DFT-r2SCAN predicts that ScCo3Ru3P4 [P-6m2] (remark: metallic, and in good metals electrons carry most of the heat) has a B/G ratio of 2.00, a P-wave velocity VP of 7.01 km s⁻¹, a transverse wave speed cT of 3.84 km s⁻¹, an average acoustic velocity of 4.28 km s⁻¹, a ΘD of 549 K and a minimum phonon thermal conductivity of 1.5 W/m·K.
DFT-r2SCAN predicts that CrRh4CuGa2 [P4/mmm] (remark: metallic, and in good metals electrons carry most of the heat) has a B/G ratio of 2.49, a P-wave velocity VP of 5.62 km s⁻¹, a transverse wave speed cT of 2.88 km s⁻¹, an average acoustic velocity of 3.22 km s⁻¹, a ΘD of 405 K and a minimum phonon thermal conductivity of 1.1 W/m·K.
DFT-r2SCAN gives Zr2TiGe2 [P4/mbm] (remark: metallic, and in good metals electrons carry most of the heat) a B/G ratio of 1.51, a P-wave velocity VP of 6.11 km s⁻¹, a transverse wave speed cT of 3.63 km s⁻¹, an average acoustic velocity of 4.02 km s⁻¹, a ΘD of 452 K and a minimum phonon thermal conductivity of 1.1 W/m·K.
DFT-r2SCAN gives CaBiO3 [R3] a B/G ratio of 2.19, a P-wave velocity VP of 5.02 km s⁻¹, a transverse wave speed cT of 2.67 km s⁻¹, an average acoustic velocity of 2.99 km s⁻¹, a ΘD of 362 K and a minimum phonon thermal conductivity of 0.95 W/m·K.
DFT-r2SCAN gives Ba2YB18 [P4/mmm] (remark: metallic, and in good metals electrons carry most of the heat) a B/G ratio of 1.32, a P-wave velocity VP of 8.82 km s⁻¹, a transverse wave speed cT of 5.42 km s⁻¹, an average acoustic velocity of 5.98 km s⁻¹, a ΘD of 810 K and a minimum phonon thermal conductivity of 2.3 W/m·K.
DFT-r2SCAN predicts that Pd6Au5Al [Immm] (remark: metallic, and in good metals electrons carry most of the heat) has a B/G ratio of 4.91, a P-wave velocity VP of 3.82 km s⁻¹, a transverse wave speed cT of 1.53 km s⁻¹, an average acoustic velocity of 1.73 km s⁻¹, a ΘD of 205 K and a minimum phonon thermal conductivity of 0.60 W/m·K.
DFT-r2SCAN gives LaPd2Ga2 [I4/mmm] (remark: metallic, and in good metals electrons carry most of the heat) a B/G ratio of 4.77, a P-wave velocity VP of 3.92 km s⁻¹, a transverse wave speed cT of 1.59 km s⁻¹, an average acoustic velocity of 1.80 km s⁻¹, a ΘD of 198 K and a minimum phonon thermal conductivity of 0.54 W/m·K. Experiment gives LaPd2Ga2 (Cmme) a Debye temperature of 174 K (calorimetric, T^3 term of the low-temperature heat capacity).
DFT-r2SCAN predicts that La8CuSn2 [C2/m] (remark: metallic, and in good metals electrons carry most of the heat) has a B/G ratio of 2.75, a P-wave velocity VP of 2.79 km s⁻¹, a transverse wave speed cT of 1.38 km s⁻¹, an average acoustic velocity of 1.55 km s⁻¹, a ΘD of 145 K and a minimum phonon thermal conductivity of 0.30 W/m·K.